Calculations on rock-salt LaSb in Fm-3m with r2SCAN+D4 yield a volume of 35.0 Å³/atom. Experimentally, it has a volume of 33.93 Å³/atom (diffraction).
With r2SCAN+D4, we obtain for huntite-type gadolinium iron borate a spin moment of Gd of 6.90 μB and a spin moment of Fe of 3.94 μB.
With optB86b-vdW, we obtain for Tl3TaS4 in I-43m a formation energy of -0.71 eV/atom.
Calculations on H-phase Ti₂AlC with r2SCAN+D3 yield a bulk modulus of 152 GPa. Measurements on it find a bulk modulus of 144 GPa (polycrystal, ultrasonic speeds of sound).
Calculations on AlB2-type hafnium diboride in P6/mmm with DFT-PBEsol yield a formation energy of -1.08 eV/atom. As measured, HfB2 (P6/mmm) has a formation enthalpy of -80 kcal/mol, or -1.16 eV/atom (298 K).
Calculations on PrH2 in Fm-3m with DFT (LDA) yield a volume of 13.6 Å³/atom. Experiment gives it a volume of 13.80 Å³/atom (diffraction).
With PBE+D3, we obtain for barium zinc tungstate in Fm3̄m a static dielectric constant of 34.5. When it is measured, the static permittivity is 29.1 (ceramic, at 6.8 GHz, sintered at 1330 C).
Calculations on Mn7SiO12 in I41/acd with DFT-PBE yield a spin moment of Mn of 3.88 μB.